Calculated properties

[PET-OMat-S (machine-learned potential)] orthorhombic Al3As2Ga3N4 [Pmm2]: average volume per atom = 14.5 Å³/atom
[revTPSS] B2 GaNi: average volume per atom = 11.8 Å³/atom [measured: volume = 12.02 Å³/atom (diffraction)]
[PBE+D3(BJ)] monoclinic HfPtS2Se2 [Pm]: average volume per atom = 20.9 Å³/atom
[PBEsol] trigonal ordered Sn1.5Si1.5C [P3m1]: average volume per atom = 17.5 Å³/atom
[PBEsol] rhombohedral As4Ga3In2P [R3m]: average volume per atom = 24.3 Å³/atom
[PBE] trigonal MoN2Nb [P3m1]: average volume per atom = 10.5 Å³/atom
[r²SCAN] Ir2PtNiSi4 [Pm], -2% biaxial strain in the (100) plane: average volume per atom = 13.6 Å³/atom
[r²SCAN] hexagonal GePt4V [P-6m2]: average volume per atom = 15.1 Å³/atom
[r²SCAN] tetragonal CuO6Sr2Te [I4/m], +0.8% biaxial strain in the (001) plane: average volume per atom = 12.6 Å³/atom [measured: unstrained CuO6Sr2Te (I4/m): volume = 12.49 Å³/atom (diffraction)]
[SevenNet-0 (machine-learned potential)] GeSi2O6 [C222], at 6 GPa: average volume per atom = 14.2 Å³/atom
[LDA] tetragonal O2PbSTi [P4/mmm]: average volume per atom = 14.7 Å³/atom
[PBE] monoclinic BaO3P [P21/c], -1.5% uniaxial strain along [100]: average volume per atom = 17.9 Å³/atom